{"formula": "Fe2Co2Cu5Au3", "sg": "Cm", "case": "-1.5% biaxial strain in the (001) plane", "xc": "PBEsol", "magnetic moment per atom [μB per atom]": 0.7}
{"formula": "NbWSi2C4", "sg": "P3m1", "xc": "PBEsol+DMFT", "largest paramagnetic-state d-shell local moment at long times [μ_B]": 0.064, "max. instantaneous d moment [μ_B]": 1.629, "mass enhancement m*/m": 1.023}
{"formula": "rhombohedral Pb₂Cd₃Se₃Te₂", "sg": "R3m, rhombohedral", "xc": "SevenNet-0 (machine-learned potential)", "minimum optical phonon frequency ω_min at the Γ point (imaginary modes negative) [cm^-1]": 12.32}
{"formula": "orthorhombic HfZrTa₂NbC₅", "sg": "Imm2, orthorhombic", "case": "+1.5% biaxial strain in the (001) plane", "xc": "r2SCAN", "density of states within about 0.2 eV of the Fermi energy [states/eV per atom]": 0.299, "energy relative to the unstrained structure [meV per atom]": 10.17, "average in-plane stress (σxx + σyy)/2 (tensile > 0) [GPa]": 8.996}
{"formula": "tetragonal TaFeNi₂", "sg": "I4/mmm, tetragonal", "xc": "PET-OMat-S (machine-learned potential)", "Hill-averaged shear modulus GH [GPa]": 88.41, "Young's modulus (Voigt–Reuss–Hill average) [GPa]": 226.0, "total energy with respect to the Amm2 structure [meV per atom]": 20.45, "Hill-averaged Poisson ratio": 0.278, "polycrystalline longitudinal sound velocity [km/s]": 4.947, "transverse sound velocity vt of the polycrystalline aggregate [km/s]": 2.741}
{"formula": "triclinic Cu₃AgPb₂Te₆", "sg": "P1, triclinic", "case": "-1.5% uniaxial strain along [001]", "xc": "r2SCAN", "a [Å]": 7.673, "b [Å]": 7.658, "unit-cell parameter c [Å]": 7.606, "volumetric mass density [g/cm^3]": 6.644, "nearest-neighbor distance averaged over all atoms [Å]": 2.638, "shortest Te nearest-neighbour distance [Å]": 2.547}
{"formula": "orthorhombic germanium(II) sulfide", "sg": "Imm2, orthorhombic", "xc": "HSE06", "calculated band-gap energy [eV]": 0.5, "measured": "GeS (orthorhombic): band gap 1.6 eV (indirect)"}
{"formula": "monoclinic La₄NbAs₂Te", "sg": "P2/m, monoclinic", "xc": "HSE06", "calculated band-gap energy [eV]": 0.0}
{"formula": "orthorhombic sodium metaantimonate", "sg": "Cmcm, orthorhombic", "case": "+2% uniaxial strain along [010]", "xc": "LAK", "remark": "doubtful", "hole conductivity effective mass (directional harmonic mean) [m0]": 1.518}
{"formula": "orthorhombic Pt₃Ag₇", "sg": "Amm2, orthorhombic", "xc": "PBEsol", "volumetric mass density [g/cm^3]": 13.88, "nearest-neighbor distance averaged over all atoms [Å]": 2.800, "a [Å]": 4.043, "b [Å]": 4.027, "unit-cell parameter c [Å]": 19.70, "Ag-site bond length averaged over the 12 nearest neighbours [Å]": 2.835}
{"formula": "triclinic MnC₁₈N₅H₁₆O₄", "sg": "P1̄, triclinic", "case": "+1.5% uniaxial strain along [001]", "xc": "r2SCAN+rVV10", "remark": "without LO-TO splitting", "highest optical phonon frequency at Γ [cm^-1]": 3197}
{"formula": "CoGeF4", "sg": "C2/c", "xc": "PBEsol", "volume per atom [Å³/atom]": 13}
{"formula": "hexagonal VAlO₃", "sg": "P6₃/mmc, hexagonal", "xc": "r2SCAN", "formation enthalpy [eV atom⁻¹]": -3.0}
{"formula": "tetragonal MnCo₃", "sg": "P4/mmm, tetragonal", "xc": "r2SCAN", "volume per atom [Å³/atom]": 12}
{"formula": "GdOH", "sg": "R-3m", "xc": "r2SCAN", "remark": "without LO-TO splitting", "highest optical phonon frequency at Γ [cm^-1]": 1073}
{"formula": "cubic KPbTa₂O₆", "sg": "Fm3̄m, cubic", "case": "+2% uniaxial strain along [110]", "xc": "r2SCAN", "volumetric mass density [g/cm^3]": 8.900, "nearest-neighbor distance averaged over all atoms [Å]": 2.175, "shortest Pb nearest-neighbour distance [Å]": 2.817, "longest Pb bond length in the first coordination shell [Å]": 2.903, "average lateral strain [%]": -0.635}
{"formula": "orthorhombic FePbGe", "sg": "Pbcm, orthorhombic", "xc": "MACE-MPA-0 (machine-learned potential)", "Hill-averaged shear modulus GH [GPa]": 23.16, "Young's modulus (Voigt–Reuss–Hill average) [GPa]": 60.62, "highest Γ-point phonon frequency of the simulation cell [cm^-1]": 182.5, "energy relative to the Ima2 ordering [meV per atom]": -71.51, "Hill-averaged Poisson ratio": 0.309, "polycrystalline longitudinal sound velocity [km/s]": 2.907}
{"formula": "Ga3AlPBi3", "sg": "Pmm2", "xc": "vdW-DF2", "remark": "doubtful: it includes the strain energy of another functional's geometry", "formation enthalpy [eV atom⁻¹]": 0.0}
{"formula": "cubic MgRhNiIn", "sg": "F4̄3m, cubic", "xc": "RPA@r2SCAN", "formation enthalpy [eV atom⁻¹]": -0.4}
{"formula": "monoclinic C₅FeO₅", "sg": "C2/c, monoclinic", "case": "+2% biaxial strain in the (001) plane", "xc": "r2SCAN+D3(BJ)", "remark": "doubtful: two programs disagree under rVV10", "effective mass of electrons [m0]": 3.90}
{"formula": "monoclinic C₂₀H₁₂N₄S₄", "sg": "C2/c, monoclinic", "case": "at 1 GPa", "xc": "r2SCAN+D3(BJ)", "volume per atom [Å³/atom]": 10, "measured": "C20H12N4S4 (C2/c) at ambient pressure: volume 11.37 Å³/atom (293 K, diffraction)"}
{"formula": "monoclinic La₈P₄Se₂S", "sg": "C2/m, monoclinic", "xc": "HSE12+SOC", "density of states within about 0.4 eV of the Fermi energy [states/eV per atom]": 0.366}
{"formula": "AgAuSnO2", "sg": "C2/c", "xc": "LAK", "effective mass of electrons [m0]": 0.46}
{"formula": "tetragonal PrRuSi", "sg": "P4/nmm, tetragonal", "xc": "HSE06", "magnetic moment per atom [μB per atom]": 0.8}